Calculated properties

Crystal & Space group & System & Method & Remark & Result & measured \\
\hline
AuSiAs & C2 & - & r²SCAN & signs depend on the cell's orientation & piezoelectric charge coefficient d14 -0.7 pC/N; piezoelectric charge coefficient d16 3.3 pC/N; piezoelectric charge coefficient d21 0.3 pC/N; piezoelectric charge coefficient d22 0.7 pC/N; piezoelectric charge coefficient d23 -1.0 pC/N; piezoelectric charge coefficient d25 -2.6 pC/N & - \\
Ni2In-type calcium hydride & - & - & HSE06+SOC & - & S_undoped(900 K) 229 μV K⁻¹ & - \\
Mg2Zn3SeS4 & I-4m2 & - & r²SCAN & - & largest component of the Pockels tensor 1.20 pm/V; largest EO figure of merit n³r 12.7 pm/V; largest electro-optic n³r normalised to the permittivity along the field 1.67 pm/V & - \\
Ca4Cu3Zn & Pmm2 & - & r²SCAN & - & unscreened plasma frequency 4.3 eV; Fermi velocity v_F (rms) 0.54 ×10⁶ m/s; total density of states at E_F (spin up + spin down) 0.59 per eV per atom; dimensionless electron–phonon coupling (EPC) strength λ 0.27; transport e-ph coupling strength (λ_tr) 0.27; energy below which phonons contribute 50% of the transport coupling constant λ_tr 12 meV & - \\
BaCu2SiTe4 & I222 & - & HSE06+SOC & - & a-axis electrical conductivity per relaxation time σ/τ of the undoped material at 300 K 8.4e-06 ×10¹⁸ per Ω m s; a-axis electrical conductivity per relaxation time σ/τ of the undoped material at 600 K 0.0071 ×10¹⁸ per Ω m s; a-axis electrical conductivity per relaxation time σ/τ of the undoped material at 900 K 0.087 ×10¹⁸ per Ω m s; undoped electrical conductivity over relaxation time along the b axis at 300 K 1.1e-05 ×10¹⁸ per Ω m s; undoped electrical conductivity over relaxation time along the b axis at 600 K 0.0093 ×10¹⁸ per Ω m s; undoped electrical conductivity over relaxation time along the b axis at 900 K 0.11 ×10¹⁸ per Ω m s & - \\
Ca2MgN2 & P2_1/c & at 300 K & r²SCAN & - & cutoff frequency for 50% of the phonon heat transport in 100 nm grains 82 cm⁻¹; cutoff frequency for 90% of the phonon heat transport in 100 nm grains 219 cm⁻¹ & - \\
Cs2SrP2O7 & C2/c & - & r²SCAN & - & ΔE_f -2.72 eV atom⁻¹ & - \\
Sr3PbNiO6 & R-3c & at 600 K & r2SCAN+U & - & wavenumber below which vibrational modes carry 50% of the heat current 52 cm⁻¹; wavenumber below which vibrational modes carry 90% of the heat current 180 cm⁻¹ & - \\
LaLuO3 (lanthanum lutetium oxide) & R-3 & - & r²SCAN & - & per-axis rms displacement of La atoms from equilibrium at 0 K 0.034 Å; per-axis rms displacement of Lu atoms from equilibrium at 0 K 0.030 Å; per-axis rms displacement of O atoms from equilibrium at 0 K 0.059 Å & - \\
Ca3Ti2O7 & I4/mmm & holes & HSE06+SOC & - & thermopower at 900 K for a doping level of 1e+18 cm⁻³ 781 μV K⁻¹; thermopower at 900 K for a doping level of 1e+19 cm⁻³ 583 μV K⁻¹; thermopower at 900 K for a doping level of 1e+20 cm⁻³ 387 μV K⁻¹; thermopower at 900 K for a doping level of 1e+21 cm⁻³ 207 μV K⁻¹ & - \\
Ni2GaO2(BO3) & Pbam & - & r2SCAN+U & without LO-TO splitting & maximum zone-center phonon frequency (no LO-TO splitting) 1359 cm⁻¹ & - \\
Hg2CdSe2S & Cmc2_1 & electrons & HSE06+SOC & - & thermopower at 900 K for a doping level of 1e+18 cm⁻³ -264 μV K⁻¹; thermopower at 900 K for a doping level of 1e+19 cm⁻³ -135 μV K⁻¹ & - \\
YBiV2O8 & I-4m2 & - & r²SCAN & - & calculated E_gap 3.06 eV & Bi0.5Y0.5VO4 (alloy, I41/amd): band gap 2.7 eV (diffuse reflectance onset) \\
Y4O4S3 & Amm2 & at 300 K & r²SCAN & - & wavenumber below which vibrational modes carry 50% of the heat current 73 cm⁻¹; wavenumber below which vibrational modes carry 90% of the heat current 231 cm⁻¹ & - \\
Rb3SbS3 & P2_13 & - & r2SCAN+rVV10 & - & vibrational Helmholtz free energy at 50 K 22 meV per atom; vibrational Helmholtz free energy at 100 K 15 meV per atom; vibrational Helmholtz free energy at 200 K -14 meV per atom; vibrational Helmholtz free energy at 298 K -53 meV per atom; vibrational Helmholtz free energy at 600 K -218 meV per atom; vibrational Helmholtz free energy at 1000 K -497 meV per atom & - \\
MgCdGe2P4 & I-4 & - & r²SCAN & signs depend on the cell's orientation & clamped-ion electro-optic coefficient r63 -3.87 pm/V; clamped-ion electro-optic coefficient r41 -3.76 pm/V; clamped-ion electro-optic coefficient r13 -0.17 pm/V; clamped-ion electro-optic coefficient r51 -0.17 pm/V & - \\
KBe2(BO3)F2 (KBBF) & R32 & - & r²SCAN & - & elastic constant C11 240 GPa; elastic constant C12 65.7 GPa; elastic constant C13 19.4 GPa; elastic constant C33 28.2 GPa; elastic constant C44 21.9 GPa; elastic constant C14 6.6 GPa & - \\
K2Al(SO4)F3 & Pbcn & - & r²SCAN & - & root mean square displacement (RMSD) of K along the crystallographic a axis at 298 K 0.133 Å; K rms displacement from equilibrium along b, ⟨u_b²⟩^(1/2), at 298 K 0.142 Å; rms displacement of K along c at 298 K 0.151 Å; root mean square displacement (RMSD) of Al along the crystallographic a axis at 298 K 0.096 Å; Al rms displacement from equilibrium along b, ⟨u_b²⟩^(1/2), at 298 K 0.096 Å; rms displacement of Al along c at 298 K 0.079 Å & - \\
YScO3 (yttrium scandate) & Imma & electrons & HSE06+SOC & - & thermopower at 900 K for a doping level of 1e+18 cm⁻³ -597 μV K⁻¹; thermopower at 900 K for a doping level of 1e+19 cm⁻³ -401 μV K⁻¹; thermopower at 900 K for a doping level of 1e+20 cm⁻³ -218 μV K⁻¹; thermopower at 900 K for a doping level of 1e+21 cm⁻³ -110 μV K⁻¹ & - \\
Hg4OF6 & P6_3mc & - & r²SCAN & - & maximum polar LO phonon wavenumber 520 cm⁻¹ & - \\
Ta5Al3C & P6_3/mcm & - & r²SCAN & - & superconducting energy gap 0.023 meV; London length λ_L 79 nm; SC coherence length (ξ) 2700 nm; electronic specific heat coefficient γ including electron-phonon enhancement 8.6 mJ/(K² mol of formula units); total density of states at E_F (spin up + spin down) 0.30 per eV per atom; unscreened plasma frequency 2.9 eV & - \\
CdZnSeS & R3m & at 300 K & r²SCAN & - & 100 × F_cubic/F_harmonic at classical thermal displacements 22; four-phonon percentage of the total scattering rate of heat-carrying phonons 21; percentage of κ_lat carried by phonon coherences 2 & - \\
Dy3ReO7 & C2221 & - & r²SCAN & - & root mean square displacement (RMSD) of O along the crystallographic a axis at 298 K 0.101 Å; O rms displacement from equilibrium along b, ⟨u_b²⟩^(1/2), at 298 K 0.083 Å; rms displacement of O along c at 298 K 0.077 Å & - \\
Be2Si2AsP3 & C2 & - & r²SCAN & - & root mean square displacement (RMSD) of Be along the crystallographic a axis at 298 K 0.086 Å; Be rms displacement from equilibrium along b, ⟨u_b²⟩^(1/2), at 298 K 0.086 Å; rms displacement of Be along c at 298 K 0.086 Å; root mean square displacement (RMSD) of Si along the crystallographic a axis at 298 K 0.071 Å; Si rms displacement from equilibrium along b, ⟨u_b²⟩^(1/2), at 298 K 0.072 Å; rms displacement of Si along c at 298 K 0.072 Å & - \\